Simulation summary

Task: estimate the rVV10 result for K2AgVS4 [Fddd, #70].
Answer: a 5.842 Å, lattice parameter b 12.836 Å and c-axis length 21.898 Å
In the lab, it shows a = 5.807, b = 12.939, c = 22.296 Å (diffraction, on the paper's own axes).

Q: What does B3LYP give for tellurium tetrachloride [C2/c, #15] (remark: it relaxed far from the starting structure)?
A: The a is 25.745 Å, the lattice parameter b is 15.360 Å, the c-axis length is 23.532 Å and the interaxial angle β is 117.19 °.

Task: estimate the r2SCAN result for orthorhombic yttrium orthoferrite [Pnma, #62].
Answer: formation enthalpy -2.81 eV atom⁻¹

Task: estimate the OFR2 result for rock-salt sodium fluoride [Fm-3m, #225].
Answer: longitudinal velocity of sound 5.93 km s⁻¹, transverse sound speed c_T 3.52 km s⁻¹ and Debye temperature θ_D 502 K
As measured, it has a longitudinal speed of sound of 5.666 km/s (isotropic speed), a transverse speed of sound of 3.34 km/s (rock salt, polycrystal) and a Debye temperature of 474.5 K (NaCl structure, from elastic constants).

Q: What does PET-OMATPES (a learned potential that was trained on r²SCAN), at its own relaxed structure and not DFT's give for scacchite (manganese dichloride) [R-3m, #166]?
A: The average volume per atom is 24.0 A^3/atom.

Q: What does HSEsol give for AgBiP2Se6 [R-3, #148]?
A: The computed energy band gap is 2.10 eV.
As measured, it has a band gap of 1.4 eV (powder, 295 K, diffuse reflectance).

Q: What does PBE+D3 give for Ti2Ga [P63/mmc, #194]?
A: The formation enthalpy is -0.44 eV atom⁻¹.
Experimentally, Ti2Ga (P63/mmc) has a formation enthalpy of -117 kJ/mol (powder, 298 K, direct synthesis calorimetry).

Task: estimate the an optimally tuned hybrid with spin-orbit coupling result for BST50 [Fm-3m, #225] (r2SCAN-optimized structure).
Answer: computed E_g^dir 3.45 eV
When BaSrTi2O6 (alloy, Pm-3m) is measured, the smallest direct gap is 3.96 eV (film, optical transmittance).

Task: estimate the PET-OMATPES (a learned potential that was trained on r²SCAN), at its own relaxed structure and not DFT's result for rock-salt niobium(IV) carbide [Fm-3m, #225].
Answer: average volume per atom 11.4 A^3/atom
In the lab, NbC (Fm-3m) shows a volume of 11.16 Å³/atom (diffraction).

Task: estimate the r2SCAN result for srebrodolskite (dicalcium ferrite).
Answer: a 5.428 Å, lattice parameter b 14.683 Å and c-axis length 5.576 Å
Experimentally, it has a = 5.39, b = 14.68, c = 5.64 Å (diffraction, on the paper's own axes).

Task: estimate the r2SCAN result for BaGa2Ge2O8 [P21/c].
Answer: computed energy band gap 4.12 eV

Q: What does RPBE give for huebnerite manganese(II) tungstate (remark: the highest polar mode's)?
A: The TO phonon frequency at Γ is 785 cm^-1.

Task: estimate the B3LYP result for chalcopyrite copper aluminum telluride.
Answer: formation enthalpy -0.62 eV atom⁻¹

Q: What does AM05 give for Tl4PbTe3 [I4/mcm, #140]?
A: The formation enthalpy is -0.29 eV atom⁻¹.

Task: estimate the revPBE+D3 result for orthorhombic perovskite scandium aluminate.
Answer: G_iso 125 GPa, tensile modulus (isotropic) 314 GPa, polycrystalline Poisson's ratio ν 0.255, elastic tensor component C11 435 GPa, elastic tensor component C12 146 GPa and elastic tensor component C13 132 GPa
When ScAlO3 (Pnma) is measured, the shear modulus is 140 GPa (perovskite, isotropic aggregate value).

Q: What does revPBE give for LaPdBi [F-43m]?
A: The computed E_g^dir is 0.17 eV.